BaFe<sub>2</sub>O<sub>4</sub> (R-3) by a learned potential, on a structure that the potential relaxed and DFT didn't -> volume of the MLFF-optimized structure without DFT optimization 15.19 Å3/atom, E<sub>f</sub> (MLIP energy and geometry, not DFT-relaxed) -2.101 eV atom⁻¹, ML-potential decomposition energy (negative if stable, structure relaxed by the potential and not by DFT) 94 meV atom⁻¹ [observed: BaFe2O4 (Cmc21): volume 15.47 Å³/atom (diffraction)]
K<sub>2</sub>CuTaS<sub>4</sub> (Fddd) by hybrid DFT (HSE06) -> calculated bandgap 3.39 eV
Hf(SeO<sub>3</sub>)<sub>2</sub> (P2<sub>1</sub>/c) by DFT (PBE) -> E<sub>form</sub> -1.68 eV atom⁻¹
HfOs (Pm-3m) by DFT (r2SCAN) -> lowest zone-center optical phonon frequency 156 cm^-1, maximum zone-center phonon frequency without the nonanalytic correction 156 cm^-1
MnBr (P2<sub>1</sub>/m) by r2SCAN+U+rVV10 -> maximum local moment m<sub>max</sub> 4.55 μ_B, saturation magnetization 0.00 T
Sr<sub>2</sub>MnI<sub>4</sub>F<sub>2</sub> (P-4m2) by r2SCAN+rVV10 -> density 4.71 g/cm³, energy above the convex hull of competing phases 17 meV atom⁻¹, cohesive energy of the solid 4.03 eV atom⁻¹
tetragonal ZrOS (P4/nmm) by DFT (r2SCAN) -> shear modulus of elasticity 93 GPa, elastic modulus 238 GPa
KMn<sub>4</sub>AsSe<sub>3</sub> (Amm2) by hybrid DFT (HSE06) -> maximum local moment m<sub>max</sub> 4.28 μ_B, saturation magnetization 0.00 T, ferromagnetic stabilization energy relative to the lowest competing magnetic order -291 meV per magnetic atom
SrY<sub>2</sub>Sc<sub>2</sub>O<sub>7</sub> (I4/mmm) by DFT (r2SCAN) -> density 4.79 g/cm³, energy above the convex hull of competing phases 116 meV atom⁻¹, cohesive energy of the solid 6.79 eV atom⁻¹
LiLa2NbO6 (P21/c) by hybrid DFT (HSE06) -> magnetization M 0.00 μB/atom
NiCuAl<sub>3</sub> (P3m1) by DFT (r2SCAN) -> bulk modulus K 132 GPa
IrCuB (Fdd2) by DFT (PBE) -> density 12.38 g/cm³, energy above the convex hull of competing phases -39 meV atom⁻¹, cohesive energy of the solid 5.89 eV atom⁻¹, density of states at the Fermi energy 0.18 per eV per atom
Sr<sub>2</sub>CaBr<sub>6</sub> (Pnnm) by DFT (r2SCAN) -> E<sub>form</sub> -2.37 eV atom⁻¹
orthorhombic Ca<sub>2</sub>Ge by hybrid DFT (HSE06) -> volume per atom 28.2 Å3/atom [observed: Ca2Ge (P63mc): volume 31.39 Å³/atom (diffraction)]
Ti<sub>2</sub>Co (I4/mcm), without spin polarization by DFT (PBE) -> volume per atom 14.9 Å3/atom [observed: Ti2Co (Fd-3m): volume 12.70 Å³/atom (diffraction)]
Li7V2F11 (C2/m) by r2SCAN+U -> maximum local moment m<sub>max</sub> 2.20 μ_B, saturation magnetization 0.00 T, ferromagnetic stabilization energy relative to the lowest competing magnetic order -117.8 meV per magnetic atom
CsTaS<sub>3</sub> (P6<sub>3</sub>mc) by DFT (PBE) -> volume per atom 29.9 Å3/atom
CaVO<sub>2</sub>(SO<sub>3</sub>) (P-1) by DFT (r2SCAN) -> E<sub>form</sub> -2.28 eV atom⁻¹
NiZnB (Cmcm) by DFT (r2SCAN) -> shear modulus of elasticity 80 GPa, elastic modulus 206 GPa
ScPt<sub>2</sub>Ga (Fm-3m), without spin polarization by DFT (r2SCAN) -> density 13.02 g/cm³, cohesive energy of the solid 5.57 eV atom⁻¹, density of states at the Fermi energy 0.41 per eV per atom
RbInH2 (Cmcm) by hybrid DFT (HSE06) -> calculated direct band gap 1.50 eV, density 3.46 g/cm³, energy above the convex hull of competing phases -36 meV atom⁻¹
Ir2Te3 (Pbcn) by r2SCAN+rVV10 -> volume per atom 22.2 Å3/atom
W<sub>2</sub>ReN<sub>3</sub> (P4/mmm) by DFT (r2SCAN) -> shear modulus of elasticity 230 GPa, elastic modulus 575 GPa
BaRu<sub>2</sub>O<sub>6</sub> (P6<sub>3</sub>/mmc) by DFT (r2SCAN) -> magnetization M 0.00 μB/atom